r2SCAN+U run on monoclinic cobalt(II) oxide (C2, No. 5) finished: volume = 10 Å³/atom; vs experiment: CoO (Fm-3m): volume 9.68 Å³/atom (diffraction)